DD-RSH-CAM run on LaAgTe2 (space group R-3m) finished: theoretical lowest direct bandgap = 2.391 eV
HSE06 run on BaGeAs2O8 (space group C2/m), -2% isotropic strain within the (001) plane finished: theoretical lowest direct bandgap = 5.246 eV
mBEEF run on AuLuO2 (space group P6_3/mmc) finished: theoretical lowest direct bandgap = 2.954 eV
HSE06 run on K3ClBr2 (space group P-3m1) finished: theoretical lowest direct bandgap = 5.638 eV
HSE06 run on BeAg2SnTe3Se (space group P1) finished: theoretical lowest direct bandgap = 1.239 eV
sX-LDA run on In2AlGaSe4 (space group C2), on the lattice of In2AlGaS4 finished: theoretical lowest direct bandgap = 1.299 eV
r2SCANh run on Cd2HfO4 (space group C2/m) finished: theoretical lowest direct bandgap = 3.164 eV
HSE06 run on t-ZrO2, pressurized to 10 GPa finished: theoretical lowest direct bandgap = 5.876 eV [measured: ZrO2 (tetragonal, P42/nmc): smallest direct gap 5.87 eV (film, nanostructure, 5 nm layers in Al2O3 nanolaminate, Al2O3 absorption subtracted, optical transmission and reflection)]
HSE06 run on ordered Ga0.6Al0.4As0.8Sb0.2 (space group Imm2) finished: theoretical lowest direct bandgap = 1.280 eV, direction-averaged hole mass mh (harmonic mean) = 0.179 m_0
PBEsol run on ZnSiO3 (space group Amm2), at the lattice parameters of ZnGeO3 finished: theoretical lowest direct bandgap = 2.604 eV
GLLB-SC run on Mg2GeO4 (space group Fd-3m), uniaxially strained by -1.5% along [001] finished: theoretical lowest direct bandgap = 6.273 eV [measured: Mg2GeO4 (spinel, Fd-3m): optical gap 5.1 eV (film, spectroscopic ellipsometry)]
WC run on SnSrF6 (space group P312), [11-20]–[1-100] shear strain: +5.4% finished: theoretical lowest direct bandgap = 5.181 eV
r²SCAN run on InAlGa2TeSe3 (space group Cm) finished: theoretical lowest direct bandgap = 1.128 eV
evGW0@r2SCAN run on Cs2RbScF6 (space group Fm-3m), on the lattice of Cs2RbAlF6 finished: theoretical lowest direct bandgap = 11.21 eV
HSE06 run on alpha-quartz SiO2 (space group P3221), at 8 GPa finished: theoretical lowest direct bandgap = 8.508 eV [measured: SiO2 (P42/mnm) at ambient pressure: optical gap 8.75 eV (single crystal, 290 K, optical absorption threshold)]
RS-DDH+SOC run on Ti3Si4C7 (space group R3m) finished: theoretical lowest direct bandgap = 1.748 eV
HSE06 run on ordered Zn0.25Cd0.75S (space group I-42m) finished: theoretical lowest direct bandgap = 2.346 eV
HSE06 run on ordered In0.5Ga0.25Al0.25P (space group Amm2) finished: theoretical lowest direct bandgap = 1.977 eV
PBEsol run on KClF6 (space group R-3) finished: theoretical lowest direct bandgap = 3.380 eV
HSE06 run on Zn2BeSTe2 (space group P6_3mc) finished: theoretical lowest direct bandgap = 1.468 eV
HSE06 run on Cu2BaS2 (space group I4_1/amd) finished: theoretical lowest direct bandgap = 2.724 eV [measured: Cu2BaS2 (α, Pnma): band gap 2.3 eV]
TM run on Mg2Cd2STe3 (space group Cm) finished: theoretical lowest direct bandgap = 1.453 eV
GW (G0W0@r2SCAN) run on ordered Hf0.25Zr0.5Ti0.25O2 (space group P-42m), -0.5% isotropic strain within the (100) plane finished: theoretical lowest direct bandgap = 5.394 eV
PBEsol run on Y2BaO4 (space group Fd-3m), +2.25% isotropic strain within the (110) plane finished: theoretical lowest direct bandgap = 3.605 eV
HSE06+D3(BJ) run on TiSn3S3Se5 (space group P3m1), -0.8% uniaxial strain along [1-100] (remark: doubtful: the cells may differ in a second way, such as a distortion that only some of them made, so their differences needn't come from the stated change) finished: theoretical lowest direct bandgap = 1.132 eV
WC run on α-Ga2O3 (space group R-3c) finished: theoretical lowest direct bandgap = 2.940 eV [measured: smallest direct gap 5.3 eV (α (corundum))]
GW (G0W0@HSE06) run on SnMgBr6 (space group R-3), +1.5% isotropic strain within the (0001) plane finished: theoretical lowest direct bandgap = 3.174 eV
B3LYP+SOC run on NaKCs2OI2 (space group Immm), (001)-plane biaxial strain: +2.4%, cell clamped out of plane finished: theoretical lowest direct bandgap = 3.028 eV
HSE06 run on ordered In0.25Al0.75P0.75Sb0.25 (space group Pmm2) finished: theoretical lowest direct bandgap = 1.577 eV
DD-PBE0+SOC run on SnMg2O4 (space group Cmc2_1) finished: theoretical lowest direct bandgap = 5.503 eV
HSE06 run on CdAgLaSb2 (space group P3m1) finished: theoretical lowest direct bandgap = 1.006 eV
HSE06 run on AlB2N3 (space group P-4m2), (001)-plane biaxial strain: +1.5%, cell clamped out of plane finished: theoretical lowest direct bandgap = 4.594 eV, E_strained − E_unstrained = 7.212 meV atom⁻¹, avg. in-plane stress (+ = tension) = 10.78 GPa